First-principles data

Ag5V12O32 (Cm)
functional: HSE06
calculated band gap: 0.00 eV

Rb2SnO2 (P-1)
functional: DD-r²SCANH with spin-orbit coupling
calculated band gap: 3.35 eV

(1 0 0) YMoFe11 surface (Imm2)
functional: r²SCAN
surface energy: 2.22 J/m²

Sr2Ga3 (Immm)
functional: r²SCAN
shear modulus: 21 GPa
Young's modulus: 54 GPa

Li3RhAl4 (I4/mmm)
functional: r²SCAN
resistivity times mean free path: 14.9 10⁻¹⁶ Ω m²
resistivity times mean free path, along the best axis: 13.0 10⁻¹⁶ Ω m²
resistivity times mean free path, along the worst axis: 20.7 10⁻¹⁶ Ω m²
spin polarisation of the current, negative for the minority spin: 0.00 %

hexagonal GaP
functional: HSE06
calculated least direct gap: 2.17 eV
expt.: GaP (P63mc): band gap 2.19 eV (nanostructure, film, 10 K, photoluminescence excitation)

Cs2LiBiF6 (Fm-3m)
functional: r²SCAN
shear modulus: 14 GPa
Young's modulus: 37 GPa

(1 1 1) FeBeB surface (Cmcm)
functional: r²SCAN
surface energy: 2.15 J/m²

Sr2Co4GaSi3 (P4mm)
functional: r²SCAN
formation energy: -0.38 eV per atom

MgCo2Mn2O8 (Imm2), element: Co
functional: PBEsol+U+V (U and V by linear response)
band gap by PBEsol+U+V: 2.33 eV

Mg7Pt2Au2 (Imm2)
functional: r²SCAN
bulk modulus: 77 GPa

Ra3RuO6 (C2/m)
functional: constrained RPA (on r²SCAN's bands without spin)
Hund's coupling J in the frontier d bands by constrained RPA: 0.19 eV
ratio of the cost of moving an electron between two ions to its orbitals' spread by hopping: 3.16
ratio U/W of the frontier d bands by constrained RPA: 2.98
repulsion U in the frontier d bands by constrained RPA: 2.5 eV

MnZrO3 (R-3)
functional: r²SCAN+U
formation energy: -3.05 eV per atom

K2HgSnSe4 (I-42m)
functional: r²SCAN
density: 5.10 g/cm³
energy above competing phases: -12 meV/atom
cohesive energy: 2.81 eV/atom
expt.: K2HgSnSe4 (tetragonal): density 5.256 g/cm³ (calculated from X-ray cell)

Ti3V (Fm-3m)
functional: r²SCAN
volume: 16.9 Å³ per atom

Nb3N2 (Immm)
functional: r²SCAN
shear modulus: 120 GPa
Young's modulus: 313 GPa

HfWO4 (P2/c)
functional: r²SCAN
volume: 11.9 Å³ per atom

(1 0 -3) NaCuS2 surface (P2_1/c)
functional: r²SCAN+rVV10
remark: perhaps lowered by a distortion
surface energy: 0.47 J/m²

Ca2Ta5O9 (P4/mmm)
functional: r²SCAN
net magnetic moment: 0.00 μB per atom

NaNbO2 (P6_3/mmc)
functional: r²SCAN
formation energy: -2.49 eV per atom

Al4V2O9 (P-3c1)
functional: r²SCAN+U+rVV10
calculated band gap: 1.10 eV

Rb2Al2O(OH)6 (Aea2)
functional: r²SCAN
net magnetic moment: 0.00 μB per atom

TiV5C6 (C2/m)
functional: r²SCAN
volume: 9.1 Å³ per atom

YCuAl (P-62m)
functional: the RPA on a reaction (on r²SCAN's orbitals)
energy given off on taking up solid S by the RPA: 3.74 eV per S atom